DFT results

Crystal & Symmetry & Case & observed & Theory & Remark & Result \\
\hline
VZr$_{2}$HfN$_{4}$ & Pmm2 & AFM stacking of FM (001) layers & - & PBE & - & mass density 8.549 g/cc; average nearest-neighbor distance 2.210 Å \\
Sn$_{2}$SeS$_{3}$ & - & 2D form, in-plane ε$_{xx}$ = ε$_{yy}$ = +0.75% & - & HSE06@PBE & - & theoretical minimum direct energy gap 1.988 eV \\
NbTi$_{2}$N$_{3}$ & Immm & - & - & WC & - & D(E) averaged from about 0.2 eV below to about 0.2 eV above E$_{F}$ 0.421 states/eV per atom \\
Cs3BiCl6 & Fm-3m & - & - & HSE06@PBE & - & theoretical band gap 4.88 eV \\
Ta3VO10 & Amm2 & +1.6% biaxial strain in the (001) plane & - & PBEsol & - & volume 16.6 Å³ per atom \\
SnLi$_{2}$ & Fm-3m & at the lattice parameters of Mg$_{2}$Sn & - & PBEsol & - & D(E) averaged from about 0.2 eV below to about 0.2 eV above E$_{F}$ 0.718 states/eV per atom; average v$_{F}$ 5.998 10⁵ m/s \\
AlGaO$_{3}$ & Pnma & - & - & MACE-MPA-0 (machine-learned potential) & - & volume 9.1 Å³ per atom \\
CuAu-ordered GaAlN$_{2}$ & - & (001) biaxial strain, ε = -1% & - & r2SCAN+D3(BJ) & - & strain energy E$_{s}$ 1.987 meV per atom; average in-plane stress (tensile positive) -2.988 GPa \\
EuCrSi3 & P63mc & - & - & PBE+U & - & volume 17.3 Å³ per atom \\
Mo$_{4}$Te$_{3}$ & R-3m & - & - & PBE+D3(BJ) & - & mass density 9.575 g/cc; average nearest-neighbor distance 2.662 Å; cell length a 3.241 Å; c-axis length 43.84 Å; avg. 1NN shell distance (Mo site) 2.667 Å \\
nitratine (NaNO$_{3}$) & - & (0001) biaxial strain, ε = +0.75% & unstrained NaNO3 (R-3c): volume 12.48 Å³/atom (293 K, diffraction) & PBEsol & - & volume 12.5 Å³ per atom \\
TiKPCl & R3m & - & - & PBE & - & theoretical band gap 0.00 eV \\
VInS2Se2 & Cm & +1.5% strain applied along the [001] axis & - & PBE+D3(BJ) & - & net magnetization 0.33 μB per atom \\
BiLiO$_{2}$ & R-3m & - & - & PBE+D3(BJ) & doubtful: the cell is unstable against strain in DFT & arithmetic mean of the Voigt and Reuss shear moduli 17.87 GPa; Hill Young's modulus E$_{H}$ 49.60 GPa; elastic stiffness constant C$_{11}$ 146.5 GPa; elastic stiffness constant C$_{12}$ 73.28 GPa; elastic stiffness constant C$_{13}$ 39.48 GPa; elastic stiffness constant C$_{33}$ 94.00 GPa \\
Al$_{2}$GaPAs$_{2}$ & I-4m2 & +3% biaxial (001) strain at constant perpendicular cell length & - & PBE & without LO-TO splitting & highest Γ-point phonon frequency 377 cm⁻¹ \\
NbSiC2 & P-4m2 & - & - & PET-OMat-S (machine-learned potential) & - & formation energy per atom 0.20 eV atom⁻¹ \\